{"compound": "Rh2TaB4", "space_group": "Immm, orthorhombic", "system": "uniaxial [001] strain of +1.5%", "method": "SevenNet-0 (machine-learned potential)", "remark": "doubtful: it relaxed to a cell whose proportions differ from the given one's by over 8%", "volume per atom [Å³/atom]": 9.8}
{"compound": "Co3CaB2", "space_group": "P6/mmm, hexagonal", "method": "r2SCAN meta-GGA", "c-axis resistivity scaling figure of merit (ρ_0λ) [10⁻¹⁶ Ω m²]": 15.24}
{"compound": "Pt2W5Mo", "space_group": "C2/m, monoclinic", "method": "r²SCAN+SOC", "DOS within ~0.4 eV of E_F [states/eV per atom]": 0.708}
{"compound": "CaGeO3 perovskite", "space_group": "Pnma", "system": "-1.5% biaxial strain in the (100) plane", "method": "PET-MAD-S 1.6 (machine-learned potential)", "strain energy [meV per atom]": 6.213, "direction-averaged in-plane stress σ_ip (positive for tension) [GPa]": -6.514}
{"compound": "Hg3CdS3Te", "space_group": "R3m, rhombohedral", "method": "r2SCAN meta-GGA", "ρ [g/cm3]": 6.929, "mean distance to the closest neighbouring atom [Å]": 2.592, "unit cell dimension a [Å]": 8.582, "unit-cell parameter c [Å]": 10.57, "mean bond length at the S site for 4-fold coordination [Å]": 2.590}
{"compound": "Li4RbCsSb2", "space_group": "Pmm2, orthorhombic", "method": "DFT-LDA", "volume per atom [Å³/atom]": 28.4}
{"compound": "NbZr2CN", "space_group": "C2, monoclinic", "method": "MACE-MPA-0 (machine-learned potential)", "volume per atom [Å³/atom]": 14.2}
{"compound": "Ni2In-type Mg2Si", "method": "HSE06 hybrid DFT", "remark": "doubtful: it includes the strain energy of another functional's geometry", "formation enthalpy [eV/atom]": 0.19, "lab value": "Mg2Si (Fm-3m): formation enthalpy -67 kJ/mol"}
{"compound": "Cd2CaK2Te4", "space_group": "C2/m, monoclinic", "method": "DFT-LDA", "volume per atom [Å³/atom]": 31.9}
{"compound": "ZnBeSeTe", "space_group": "R3m, rhombohedral", "method": "PET-OMat-S (machine-learned potential)", "remark": "without LO-TO splitting", "highest Γ-point phonon frequency [cm⁻¹]": 505}
{"compound": "GaAl5As6", "space_group": "Pmm2", "method": "DFT (PBEsol)", "calculated E_g [eV]": 1.32}
{"compound": "AlIn3As2Sb2", "space_group": "P3m1, trigonal", "system": "at 4 GPa", "method": "r2SCAN meta-GGA", "volume per atom [Å³/atom]": 28.3}
{"compound": "Pt3Pd3Co2", "space_group": "Fmmm, orthorhombic", "method": "r2SCAN meta-GGA", "mean bond length at the Pd site for 12-fold coordination [Å]": 2.727}
{"compound": "Sn2ZnLa3", "space_group": "P4/mmm, tetragonal", "method": "PET-MAD-S 1.6 (machine-learned potential)", "volume per atom [Å³/atom]": 29.0}
{"compound": "Ni5Ta", "space_group": "Cmmm, orthorhombic", "method": "r2SCAN meta-GGA", "volume per atom [Å³/atom]": 11.5}
{"compound": "Cs2RbKI4", "space_group": "Cmmm", "method": "DFT-LDA", "K_0 [GPa]": 19}
{"compound": "WSSe", "space_group": "P3m1", "method": "r²SCAN+D3(BJ)", "lowest ω_opt(Γ) (< 0 if imaginary) [cm⁻¹]": 16.25}
{"compound": "Al3PSb2", "space_group": "P3m1", "system": "at 3 GPa", "method": "DFT (PBEsol)", "volume per atom [Å³/atom]": 24.9}
{"compound": "PbZr2GeS6Se2", "space_group": "Cm, monoclinic", "system": "at 4.5 GPa", "method": "PET-OMat-S+D3(BJ) (machine-learned potential)", "volume per atom [Å³/atom]": 20.3}
{"compound": "ZnHgCd2Te3S", "space_group": "Pmm2, orthorhombic", "method": "Stillinger-Weber (force field)", "Debye temperature Θ_D from the average sound velocity [K]": 199.8}
{"compound": "Au2Nb3Hf3", "space_group": "R32, rhombohedral", "method": "r2SCAN meta-GGA", "calculated E_g [eV]": 0.00}
{"compound": "LiPbBr3", "space_group": "P21/m", "method": "r2SCAN meta-GGA", "average high-frequency dielectric constant": 3.663, "n_avg (long-wavelength limit, mean over directions)": 1.914}
{"compound": "Pd6MgSr", "space_group": "P4/mmm, tetragonal", "method": "PET-MAD-S 1.6 (machine-learned potential)", "G_H [GPa]": 29.28, "Young's modulus E in the Hill approximation [GPa]": 80.21, "second-order elastic constant C11 [GPa]": 127.7, "second-order elastic constant C12 [GPa]": 88.29, "second-order elastic constant C13 [GPa]": 93.36, "second-order elastic constant C33 [GPa]": 119.8}
{"compound": "ZnCaBr2", "space_group": "R-3m, rhombohedral", "system": "in the CaHgBr2 lattice", "method": "HSE06 hybrid DFT", "calculated lowest direct bandgap [eV]": 3.336}
{"compound": "TiAgGa2", "space_group": "P4/mmm", "method": "MACE-MPA-0 (machine-learned potential)", "G_H [GPa]": 51.23, "Young's modulus E in the Hill approximation [GPa]": 132.0, "second-order elastic constant C11 [GPa]": 154.7, "second-order elastic constant C12 [GPa]": 64.25, "second-order elastic constant C13 [GPa]": 85.22, "second-order elastic constant C33 [GPa]": 162.8}
{"compound": "CoTa8Si3", "space_group": "P422, tetragonal", "method": "DFT (PBEsol)", "volume per atom [Å³/atom]": 15.7}
{"compound": "PbZn4Te5", "space_group": "Imm2", "method": "PET-OMAD-S (machine-learned potential)", "lowest ω_opt(Γ) (< 0 if imaginary) [cm⁻¹]": 17.83}
{"compound": "NiCuYB2C", "space_group": "I-4m2, tetragonal", "method": "r2SCAN meta-GGA", "formation enthalpy [eV/atom]": -0.46}
{"compound": "TaSrNO2", "space_group": "I4cm, tetragonal", "method": "HSE06 hybrid DFT", "second-order elastic constant C33 [GPa]": 170.4, "second-order elastic constant C44 [GPa]": 112.7, "highest Gamma-point phonon wavenumber of the calculated cell [cm⁻¹]": 955.5, "ν (Hill average)": 0.207, "aggregate compressional wave velocity V_P [km/s]": 5.920, "v_t (polycrystal) [km/s]": 3.599}
{"compound": "L11 PtPd", "space_group": "R-3m", "method": "r²SCAN+rVV10", "calculated E_g [eV]": 0.00}
{"compound": "GaSc2Y3N6", "space_group": "P3m1, trigonal", "method": "DFT (PBEsol)", "G_H [GPa]": 98.19, "Young's modulus E in the Hill approximation [GPa]": 250.7, "second-order elastic constant C11 [GPa]": 333.6, "second-order elastic constant C12 [GPa]": 129.9, "second-order elastic constant C13 [GPa]": 96.59}
{"compound": "La4S4TeSe", "space_group": "C2/m", "method": "DFT (PBEsol)", "v_t (polycrystal) [km/s]": 1.782, "Debye temperature Θ_D from the average sound velocity [K]": 185.5}